Relaxed structures from a DFT study of interstitial Ti in HfSiO4 (I41/amd)

They can include metastable forms and reference structures, such as a clean host or a free molecule. Learned potentials proposed many of the starting structures, and made any amorphous part.

A periodic cell (Hf16O64Si16Ti, atomic moments summing to 1.7 μB), relaxed in r2SCAN with forces of up to 0.30 eV/Å left:
97
Lattice="6.5812 -6.5812 5.9708 6.5812 6.5812 5.9708 -6.5812 -6.5812 5.9708" pbc="T T T"
O -1.248 -1.719 2.678
O 1.21 -1.676 2.66
Si -0.018 -1.669 3.732
Hf 3.329 1.639 3.725
O 3.298 -0.435 4.133
O 3.295 -2.881 4.165
O 0.018 -2.874 4.817
O -0.021 -0.429 4.79
Hf 0.026 -4.95 5.201
Si 3.284 -1.647 5.22
O 2.06 -4.955 5.64
O 4.463 -4.915 5.599
O -2.036 -4.848 5.552
O 2.057 1.623 5.596
O 4.49 1.631 5.63
O -4.487 -5.003 5.774
O 2.064 -1.644 6.296
O 4.498 -1.637 6.301
Si -3.136 -4.861 6.713
Si 3.277 -4.944 6.713
Hf -0.005 -1.659 6.718
Hf 6.572 -1.639 6.703
Si 3.262 1.63 6.696
Hf 6.489 4.865 6.689
O -0.004 -6.154 7.12
O -0.008 -3.725 7.137
O 6.495 -3.689 7.112
O 6.583 0.398 7.125
O 6.589 2.805 7.103
O 6.163 -6.123 7.169
Ti -4.946 -6.454 7.446
O 3.282 -6.153 7.8
O -2.894 -6.12 7.759
O -3.216 -3.686 7.807
O 3.285 -3.725 7.784
O 3.266 0.418 7.783
O 3.253 2.843 7.781
Hf -3.214 -8.297 8.232
Hf 3.282 -8.235 8.192
Si 0 -4.945 8.207
Si 6.418 -4.864 8.207
Hf 3.283 -1.658 8.199
Si 6.582 1.614 8.194
O -1.157 -8.248 8.615
O 1.246 -8.23 8.63
O 5.348 -1.659 8.63
O 7.783 -1.661 8.613
O -1.224 -1.638 8.613
O 1.211 -1.646 8.625
O 7.778 -5.013 9.131
O 1.217 -4.954 9.281
O -1.189 -4.92 9.319
O 5.357 1.625 9.25
O 7.788 1.622 9.286
O 5.321 -4.843 9.372
Si 0.034 -8.242 9.706
Hf 3.253 -4.948 9.715
Si 6.571 -1.664 9.699
Si -0.012 -1.649 9.697
Hf 3.3 1.632 9.665
Hf 9.865 1.639 9.702
O 3.249 -9.471 10.122
O 3.298 -7.024 10.115
O 3.267 -2.873 10.099
O 9.831 -2.877 10.112
O 3.3 -0.431 10.128
O 9.845 -0.439 10.113
O -0.03 -2.885 10.75
O 0.019 -9.46 10.779
O 0.009 -7.022 10.778
O 6.61 -2.891 10.768
O -0.029 -0.437 10.78
O 6.558 -0.446 10.775
Hf -0.052 -11.529 11.202
Si 3.285 -8.244 11.19
Hf -0.007 -4.945 11.191
Hf 6.555 -4.947 11.228
Si 3.294 -1.671 11.186
Si 9.817 -1.659 11.185
O 2.07 -4.954 11.602
O 4.499 -4.951 11.64
O 4.519 -1.713 12.25
O 2.074 -8.242 12.276
O 4.51 -8.239 12.258
O 2.064 -1.691 12.25
O 11.007 -1.67 12.273
O 8.606 -1.644 12.262
Si 3.273 -4.961 12.695
Hf 6.573 -1.653 12.696
O 6.588 -6.162 13.106
O 6.6 -3.739 13.112
O 3.274 -6.179 13.763
O 3.269 -3.771 13.789
Hf 3.281 -8.217 14.189
Si 6.593 -4.952 14.196
O 5.364 -4.953 15.259
O 7.798 -4.964 15.294

A periodic cell (Hf16O64Si16Ti, charge -4), relaxed in r2SCAN with forces of up to 0.12 eV/Å left:
97
Lattice="6.5812 -6.5812 5.9708 6.5812 6.5812 5.9708 -6.5812 -6.5812 5.9708" pbc="T T T"
Ti 1.716 1.3 1.577
O 1.122 -1.87 2.677
O -1.3 -1.673 2.689
Si -0.067 -1.696 3.735
Hf 3.13 1.599 3.74
O 3.267 -2.846 4.14
O 3.295 -0.423 4.171
O -0.028 -2.882 4.837
O -0.016 -0.456 4.775
Hf 0.204 -4.934 5.24
Si 3.296 -1.653 5.22
O 4.526 -4.925 5.386
O -4.551 -5.008 5.509
O -1.959 -4.841 5.51
O 2.225 -4.939 5.634
O 2.096 1.627 5.717
O 4.621 1.604 5.923
O 4.515 -1.69 6.3
O 2.086 -1.563 6.291
Hf 6.589 -1.671 6.71
Hf 0.042 -1.65 6.696
Hf 6.609 4.936 6.748
Si 3.528 -4.92 6.777
Si 3.297 1.636 6.802
O 0.187 -6.154 7.114
Si -2.172 -4.786 7.113
O 6.585 -3.786 7.088
O 0.356 -3.617 7.131
O 6.641 2.845 7.142
O 6.411 -6.203 7.193
O 6.671 0.37 7.185
O -2.913 -6.137 7.655
O 3.072 -6.196 7.811
Si 5.537 -4.913 7.788
O -3.307 -3.721 7.756
O 3.056 -3.649 7.797
O 3.242 2.875 7.848
O 3.249 0.406 7.862
Hf 3.24 -8.221 8.213
Hf -3.404 -8.073 8.182
Si -0.2 -4.854 8.166
Hf 3.259 -1.654 8.225
Si 6.592 1.628 8.21
O 1.2 -8.259 8.632
O -1.222 -8.147 8.611
O -1.207 -1.704 8.618
O 5.366 -1.688 8.606
O 7.796 -1.693 8.622
O 1.218 -1.561 8.657
O 5.359 1.636 9.233
O 1.095 -4.917 9.295
O 7.805 1.63 9.311
O 5.238 -4.935 9.385
O 7.714 -4.784 9.413
O -1.215 -4.932 9.549
Si -0.026 -8.197 9.687
Hf 3.109 -4.948 9.703
Si 6.576 -1.652 9.693
Si -0.003 -1.648 9.713
Hf 9.899 1.68 9.674
Hf 3.29 1.639 9.791
O 3.259 -9.436 10.137
O 3.279 -2.883 10.11
O 9.883 -2.853 10.113
O 3.349 -0.46 10.127
O 9.869 -0.447 10.087
O 3.241 -7.013 10.161
O -0.018 -9.433 10.742
O 6.603 -0.408 10.737
O 0.025 -7.038 10.828
O 0.018 -2.835 10.814
O 6.53 -2.822 10.795
O -0.03 -0.419 10.764
Hf 0.078 -11.51 11.027
Hf 6.59 -4.912 11.088
Si 3.283 -8.242 11.219
Hf -0.039 -4.935 11.223
Si 3.324 -1.677 11.191
Si 9.874 -1.647 11.193
O 2.067 -4.95 11.601
O 4.501 -4.929 11.641
O 2.083 -1.708 12.218
O 4.541 -1.674 12.242
O 2.072 -8.259 12.301
O 4.514 -8.254 12.28
O 8.646 -1.685 12.251
O 11.08 -1.618 12.283
Si 3.284 -4.923 12.694
Hf 6.577 -1.606 12.688
O 6.592 -6.173 13.049
O 6.606 -3.69 13.046
O 3.27 -6.174 13.744
O 3.229 -3.71 13.757
Si 6.595 -4.928 14.07
Hf 3.288 -8.233 14.21
O 5.368 -4.934 15.11
O 7.794 -4.928 15.163
